{"compound": "Hf₃C₂N", "space_group": "P-3m1, #164", "method": "GGA-PBEsol", "C33 [GPa]": 503.9, "C44 [GPa]": 208.9, "ν (Hill average)": 0.192, "longitudinal wave speed cL in a polycrystal [km s⁻¹]": 6.305, "polycrystalline shear wave velocity [km s⁻¹]": 3.895, "Debye temperature from elastic wave velocities [K]": 558.8}
{"compound": "HgW₈", "space_group": "I4/mmm, #139", "system": "constrained to the Ta₈Hg lattice", "method": "PET-MAD-S 1.6 (machine-learned potential)", "lowest zone-centre optic mode frequency (negative when imaginary) [cm^-1]": 63.61}
{"compound": "IrCsTe₂", "space_group": "P6₃/mmc, #194", "method": "LDA", "theoretical direct band gap [eV]": 0.862}
{"compound": "MgRhRuTi", "space_group": "F-43m, #216", "method": "GGA-PBEsol", "intrinsic resistivity at 300 K [μΩ·cm]": 12}
{"compound": "BeLiKTe₂", "space_group": "P3m1, #156", "method": "LDA+U", "mh* (harmonic average over directions) [m_e]": 0.438, "Hill shear modulus [GPa]": 17.60, "VRH Young's modulus [GPa]": 44.58, "C11 [GPa]": 56.95, "C12 [GPa]": 24.45}
{"compound": "K3Al2GaSb3H3", "space_group": "Cm", "method": "MACE-MPA-0+D3(BJ) (machine-learned potential)", "B0 [GPa]": 27}
{"compound": "CoNiCu2", "space_group": "I-4m2", "method": "RPA@PBEsol", "remark": "doubtful: it includes the strain energy of another functional's geometry", "enthalpy of formation [eV per atom]": 0.1}
{"compound": "Co₃GeAl₂", "space_group": "P4/mmm, #123", "method": "HSE", "C13 [GPa]": 103.9, "C33 [GPa]": 263.7, "C44 [GPa]": 87.00, "largest single-site spin moment (m_max) [μ_B]": 0.975, "ν (Hill average)": 0.267, "longitudinal wave speed cL in a polycrystal [km s⁻¹]": 6.203}
{"compound": "ordered Ba₀.₅Ca₀.₅Au", "space_group": "P4/mmm, #123", "method": "HSE", "lowest zone-centre optic mode frequency (negative when imaginary) [cm^-1]": 54.34}
{"compound": "ordered Ga₀.₂Al₀.₈N", "space_group": "I-4, #82", "method": "LDA", "mh* (harmonic average over directions) [m_e]": 0.627}
{"compound": "CGe₂Si₅", "space_group": "P3m1, #156", "method": "GFN1-xTB (tight binding)", "V/N [Å^3/atom]": 20}
{"compound": "NaInS2", "space_group": "P-3m1", "method": "GGA-PBEsol", "remark": "without LO-TO splitting", "maximum zone-center phonon frequency (no LO-TO splitting) [cm^-1]": 284, "expt.": "NaInS2 (rhombohedral layered, R-3m): highest zone-centre phonon = 293 cm⁻¹ (film, 300 K, Raman)"}
{"compound": "AlInBaGe₂", "space_group": "P3m1, #156", "method": "MGGAC", "average DOS within approximately ±0.2 eV of the Fermi level [states/eV per atom]": 0.033}
{"compound": "W₃Ru₂C₂N₃", "space_group": "P-6m2, #187", "method": "HSE", "average DOS within approximately ±0.2 eV of the Fermi level [states/eV per atom]": 0.237, "spin polarisation near the Fermi level [%]": -24.04, "largest single-site spin moment (m_max) [μ_B]": 1.233}
{"compound": "ordered W₀.₇₅Mo₀.₂₅S₀.₇₅Se₁.₂₅", "space_group": "P3m1, #156", "system": "+1% biaxial strain parallel to (0001)", "method": "r²SCAN+D3(BJ)", "strain perpendicular to the (0001) plane [%]": -0.393}
{"compound": "RuPSe", "space_group": "P21/c", "system": "at 12 GPa", "method": "rev-vdW-DF2", "remark": "without LO-TO splitting", "maximum zone-center phonon frequency (no LO-TO splitting) [cm^-1]": 424}
{"compound": "Al₄Ga₃P₆Sb", "space_group": "R3m, #160", "method": "GGA-PBEsol", "Debye temperature from elastic wave velocities [K]": 412.9}
{"compound": "BiAuSr", "space_group": "I4₁md, #109", "method": "PET-OMat-S (machine-learned potential)", "remark": "without LO-TO splitting", "maximum zone-center phonon frequency (no LO-TO splitting) [cm^-1]": 129}
{"compound": "GaZrSe", "space_group": "P4/nmm, #129", "method": "SevenNet-0 (machine-learned potential)", "remark": "without LO-TO splitting", "maximum zone-center phonon frequency (no LO-TO splitting) [cm^-1]": 193}
{"compound": "silver thioaluminate", "space_group": "P-4m2, #115", "method": "GGA-PBEsol", "enthalpy of formation [eV per atom]": -0.7}
{"compound": "ZnLi₄N₂", "space_group": "R-3m, #166", "method": "r²SCAN", "V/N [Å^3/atom]": 10}
{"compound": "A15 IrNb₃", "system": "+1% biaxial strain parallel to (001)", "method": "MACE-MPA-0 (machine-learned potential)", "remark": "without LO-TO splitting", "maximum zone-center phonon frequency (no LO-TO splitting) [cm^-1]": 232}
{"compound": "CaTaNbO6", "space_group": "Cm", "method": "r²SCAN", "total (electronic + ionic) dielectric constant": 14}
{"compound": "calcium dichloride", "space_group": "R-3m, #166", "method": "rev-vdW-DF2", "lowest zone-centre optic mode frequency (negative when imaginary) [cm^-1]": 165.9, "lattice thermal conductivity at 300 K, averaged over x, y and z [W/(m·K)]": 3.382, "isotopically pure lattice thermal conductivity κ_pure at 300 K, averaged over x, y and z [W/(m·K)]": 3.418, "expt.": "CaCl2 (Pnnm): thermal conductivity = 4 W/(m K)"}